DFT results

SevenNet-l3i5 (machine-learned potential) gives Sr2TiRuO6 (P4/mmm) (+1.5% axial strain in the [100] direction) a V/N of 12.4 Å³/atom.
SCAN predicts that AsCuS2 (P3m1) has a V/N of 18.1 Å³/atom.
PET-OMat-S (machine-learned potential) predicts that La2RuTiO6 (Fm-3m) (at 15 GPa) has a V/N of 11.6 Å³/atom.
PBE gives Rb2SrGeI6 (P4/mmm) (pressurized to 1.5 GPa) a V/N of 44.8 Å³/atom.
SevenNet-l3i5 (machine-learned potential) predicts that ordered Ga0.5Al1.5O3 (Cm) (-0.8% axial strain in the [001] direction) has a V/N of 10.0 Å³/atom.
LDA gives In3Ga2Sb5 (R3m) (+1.5% biaxial strain in the (0001) plane) a V/N of 32.2 Å³/atom.
SevenNet-l3i5 (machine-learned potential) gives Na6GeO (P-6m2) a V/N of 22.2 Å³/atom.
When SnNb2O6 (C2/c) is measured, the volume is 12.87 Å³/atom (diffraction). MACE-MPA-0 (machine-learned potential) gives SnNb2O6 (R3) a V/N of 14.4 Å³/atom.
rigid-ion Morse (force field) predicts that TiGeO4 (F-43m) has a V/N of 22.0 Å³/atom.
PBE predicts that YAl4N5 (R-3m) has a V/N of 9.8 Å³/atom.
In experiments on ZnAl2Se4 (I-4), the volume is 23.58 Å³/atom (diffraction). PET-OMAD-S (machine-learned potential) gives defect chalcopyrite ZnAl2Se4 a V/N of 23.5 Å³/atom.
PET-MAD-S 1.6 (machine-learned potential) gives Zn10SSe8Te (Cm) a V/N of 22.9 Å³/atom.